Computed values

SrRuO₃ (I4/mcm), -2.4% biaxial strain in the (100) plane, other dimensions held by DFT-PBE -> N(E) within ~0.2 eV of E_F 0.484 states/eV per atom, spin polarisation near the Fermi level -23.06 %, largest single-site spin moment (m_max) 0.901 μ_B, elastic strain energy 19.15 meV per atom, average in-plane normal stress (+ tensile, − compressive) -10.59 GPa [experiment: unstrained SrRuO3 (perovskite, Pnma): ordered moment = 1.4 μB (for Ru, neutron diffraction)]
NiCu₃ (P6̄m2) by DFT-PBEsol -> N(E) within ~0.2 eV of E_F 0.506 states/eV per atom, ⟨v_F⟩ 5.477 10⁵ m/s
Ni4Hg3Sn3 (P2/m), +1.5% biaxial strain in the (001) plane, other dimensions held by DFT (LDA) -> N(E) within ~0.2 eV of E_F 0.460 states/eV per atom, elastic strain energy 6.510 meV per atom, average in-plane normal stress (+ tensile, − compressive) 3.860 GPa
PbSrGe₂O₆ (P4/mmm), on the lattice of BaSrGe2O6 by DFT-PBE (remark: doubtful) -> N(E) within ~0.2 eV of E_F 0.043 states/eV per atom
Ag₄SbAs (P4mm), +3% uniaxial strain along [100], other dimensions held by DFT-r2SCAN -> N(E) within ~0.2 eV of E_F 0.418 states/eV per atom
SnSi₂ (I4/mmm) by DFT-PBEsol -> N(E) within ~0.2 eV of E_F 0.456 states/eV per atom, relative total energy (Cm phase taken as zero) 158.4 meV per atom
Hf3NbAlSi3 (Pm) by DFT (LDA) -> N(E) within ~0.2 eV of E_F 0.243 states/eV per atom
ReNi₂Zn (Pmmm), on the lattice of MnNi2Zn by DFT-PBE -> N(E) within ~0.2 eV of E_F 0.976 states/eV per atom, ⟨v_F⟩ 2.761 10⁵ m/s
Hf₂Ti₃N₅ (R3̄m) by PBE+SOC -> N(E) within ~0.2 eV of E_F 0.409 states/eV per atom
TiWO5 (Amm2) by DFT-PBE -> N(E) within ~0.2 eV of E_F 0.085 states/eV per atom
AuAg₃ (Pmmn), -2.4% uniaxial strain along [010] by DFT-PBEsol -> N(E) within ~0.2 eV of E_F 0.251 states/eV per atom, uniaxial stress (tension positive) -3.175 GPa
fct FePt, +1% biaxial strain in the (001) plane by DFT-PBEsol -> N(E) within ~0.2 eV of E_F 0.669 states/eV per atom, ⟨v_F⟩ 4.985 10⁵ m/s, spin polarisation near the Fermi level -38.38 %, largest single-site spin moment (m_max) 2.883 μ_B, elastic strain energy 2.708 meV per atom, average in-plane normal stress (+ tensile, − compressive) 3.176 GPa [experiment: FePt (P4/mmm): ordered moment = 2.8 μB (for Fe, by neutron diffraction, on a bulk sample)]